Task: estimate the r2SCAN result for Pb₂₆BaSe₂₇(100) (space group Fm3̄m, no. 225).
Answer: ionization energy 4.74 eV

Task: estimate the an optimally tuned hybrid (PBE-based) result for B₆AsP₅ (space group C2, no. 5).
Answer: tuned SR EXX fraction 23.5 % and Wannier spread Ω of the orbital used for tuning 2.79 Å²

Task: estimate the DD-r²SCANH with spin-orbit coupling result for UTe15O48 (space group R-3).
Answer: calculated electronic band gap 3.73 eV

Q: What does r2SCAN give for Na3CuO2 (space group Ibam)?
A: The formation enthalpy is -1.23 eV/atom.

Q: What does r²SCAN+rVV10 give for Cs6SbTe5O11F7 (space group P1)?
A: The net magnetic moment μ is 0.00 μB per atom.

Q: What does G₀W₀@r²SCAN give for Mg2SeS (space group R-3m) (start: r²SCAN)?
A: The lowest direct QP gap from one-shot GW starting from r2SCAN is 4.65 eV and the G₀W₀/r²SCAN gap difference E_g(direct) − E_g(fundamental) is 0.77 eV.

Task: estimate the r²SCAN+U result for Mn₃Ra₂Rb₂TeO₁₂ (space group P3̄m1, no. 164).
Answer: formation enthalpy -2.07 eV/atom

Task: estimate the r²SCAN+U result for Ti₅PtO₁₂ (space group P2/c, no. 13).
Answer: formation enthalpy -2.85 eV/atom

Task: estimate the r2SCAN result for SrBa₆O₇ (space group R3̄, no. 148).
Answer: V/N 20.7 Å³/atom

Q: What does r2SCAN give for NiCo₂Nb₂TiSi₃ (space group Pnma, no. 62)?
A: The average formation energy E_f for a vacancy set is 2.65 eV.

Task: estimate the r2SCAN result for PdZr8P4Se8 (space group R3m).
Answer: D_calc 5.65 g cm⁻³, formation energy ΔE_cp relative to the most competing phases 49 meV/atom, cohesive energy per atom 5.44 eV/atom and Fermi-level density of states 0.33 per eV per atom

Q: What does r2SCAN give for Ru₄Tl₄O₁₃ (space group F4̄3m, no. 216)?
A: The V/N is 12.8 Å³/atom.

Task: estimate the HSE06 result for VTi₄Th₂Sr₂RbO₁₆ (space group P2₁/c, no. 14).
Answer: calculated electronic band gap 1.35 eV

Q: What does r2SCAN give for Sc7HfV7O28(CO4) (space group Fmm2)?
A: The V/N is 11.4 Å³/atom.

Task: estimate the r2SCAN result for Mn5Ge4O18 (space group P-421m) (remark: the magnetic order is undecided).
Answer: largest atomic magnetic moment 2.44 μ_B, μ_0M_s 0.00 T and ferromagnetic stabilization energy relative to the lowest competing magnetic order -50 meV per magnetic atom

Q: What does HSE06+D3 give for Mo₁₂PtS₂₄ (space group P3m1, no. 156)?
A: The calculated electronic band gap is 1.00 eV.

Q: What does r²SCAN+rVV10 give for InBiTe₂ (space group Fd3̄m, no. 227)?
A: The D_calc is 7.32 g cm⁻³, the formation energy ΔE_cp relative to the most competing phases is 45 meV/atom, the cohesive energy per atom is 2.84 eV/atom and the Fermi-level density of states is 0.01 per eV per atom.

Q: What does r2SCAN give for KNaThIn2Pb3 (space group Pmm2)?
A: The bulk modulus K is 36 GPa.

Q: What does r2SCAN give for Ti25W5N29 (space group P4/m)?
A: The D_calc is 7.33 g cm⁻³, the cohesive energy per atom is 6.67 eV/atom and the Fermi-level density of states is 0.399 per eV per atom.

Task: estimate the r2SCAN result for Ta₂Ru₂LaSr₃O₁₂ (space group P1̄, no. 2) (remark: the magnetic order is undecided).
Answer: largest atomic magnetic moment 0.43 μ_B, μ_0M_s 0.05 T, abs(P(E_F)) 99 % and ferromagnetic stabilization energy relative to the lowest competing magnetic order 0.5 meV per magnetic atom

Q: What does HSE06 with spin-orbit coupling give for Mg₃N₆Te₂ (space group R3̄, no. 148)?
A: The calculated electronic band gap is 3.04 eV.

Q: What does r2SCAN give for Cs₃Na₉B₄O₁₂ (space group Cm, no. 8)?
A: The formation enthalpy is -2.12 eV/atom.

Q: What does r2SCAN give for CuCo₂Te (space group P3̄m1, no. 164)?
A: The V/N is 16.9 Å³/atom.

Task: estimate the r2SCAN result for SiO₂ (space group Ia3̄d, no. 230).
Answer: formation enthalpy -3.00 eV/atom
When SiO2 (P3221) is measured, the formation enthalpy is -910.6 kJ/mol (298.15 K, CODATA key value).

Task: estimate the r²SCAN+rVV10 result for the (110) surface of SrPbS2 (space group P4/mmm).
Answer: surface energy σ 0.47 J/m2

Task: estimate the r2SCAN result for Au₂Os₂TaTi₂ (space group I4/mmm, no. 139).
Answer: calculated electronic band gap 0.00 eV

Task: estimate the r2SCAN result for Al₅Mg₃BiTe₉ (space group P1, no. 1).
Answer: bulk modulus K 29 GPa

Task: estimate the r2SCAN result for Be2Ga2V6O20·H2O (space group P1).
Answer: V/N 17.2 Å³/atom

Task: estimate the r²SCAN+rVV10 result for AlLaLi₂Te₄ (space group I4̄2m, no. 121).
Answer: formation enthalpy -1.17 eV/atom

Task: estimate the r2SCAN result for AlPt₅Zr(112) (space group P4/mmm, no. 123).
Answer: surface energy σ 1.95 J/m2

Task: estimate the r2SCAN result for Al₂₄Ge₅TcO₄₈ (space group P2/m, no. 10).
Answer: shear modulus 107 GPa and Young's modulus 270 GPa

Q: What does r²SCAN+rVV10 give for MgCuLiSiSe₄ (space group I4̄, no. 82)?
A: The calculated electronic band gap is 1.93 eV.